DFT results

Q: What does r2SCAN meta-GGA give for cubic Fe$_3$IrN [Pm$\bar{3}$m, cubic]?
A: The a is 3.836 Å, the average nearest-neighbor distance ⟨d$_{NN}$⟩ is 2.077 Å and the avg. distance from Fe to its 2 NNs is 1.918 Å.

Q: What does PET-OMat-S (machine-learned potential) give for tetragonal AgHfNi [I4mm, tetragonal]?
A: The elastic stiffness coefficient c$_{44}$ is 59.67 GPa, the Poisson's ratio (Hill) is 0.326, the longitudinal sound velocity v$_l$ (polycrystalline) is 4.157 km/s, the isotropic aggregate V$_S$ is 2.113 km/s and the θ$_D$ from the mean sound velocity is 277.3 K.

Q: What does SOGGA give for monoclinic O$_{12}$Pb$_2$Y$_5$ [C2/m, monoclinic]?
A: The cell volume per atom is 13.9 A^3/atom.

Q: What does WC give for niggliite (PtSn) ((11$\bar{2}$0)-plane biaxial strain: +0.8%)?
A: The cell volume per atom is 20.5 A^3/atom.
Measurements on unstrained PtSn (P63/mmc) find a volume of 19.91 Å³/atom (diffraction).